DFT results

In the lab, unstrained NiMoO4 (C2/m) shows an ordered moment of 1.45 μB (for Ni, 1.5 K, neutron powder diffraction). r2SCAN+rVV10 predicts that wolframite-type nickel molybdate [P2/c] (-1% (001) biaxial strain) (remark: not the ground state) has a largest spin moment on one atom of 1.632 μB, an energy relative to the unstrained cell of 1.931 meV/atom and a mean in-plane stress, positive in tension of -3.000 GPa. Measurements on unstrained LaFeO3 (Pnma) find an ordered moment of 4.65 μB (for Fe, 43 K, neutron powder diffraction). HSE12 predicts that rhombohedral lanthanum orthoferrite [R-3c] (under uniaxial strain of -3% in the [0001] direction) has a largest spin moment on one atom of 4.228 μB. DFT (LDA) gives I6VZr [P-31m] (at p = 8 GPa) (remark: not the ground state) a largest spin moment on one atom of 1.492 μB. DFT-HSE06 gives SrRuTeO6 [P312] (-2.4% uniaxial strain along [0001]) a largest spin moment on one atom of 1.338 μB, an energy relative to the unstrained cell of 2.427 meV/atom and a uniaxial stress, positive in tension of -2.292 GPa. DFT (LDA) gives AsNiSc [F-43m] (same cell size and shape as ScPdAs) a largest spin moment on one atom of 0.000 μB. DFT-HSE06 gives Eu2O2S [P-3m1] a largest spin moment on one atom of 5.970 μB. DFT-r2SCAN predicts that Cd2Mn2SeTe3 [P3m1] (same cell size and shape as Cd2Zn2SeTe3) has a largest spin moment on one atom of 4.531 μB. MS1 predicts that Br5NiRb2 [I4mm] (same cell size and shape as Cs2NiBr5) has a largest spin moment on one atom of 0.950 μB.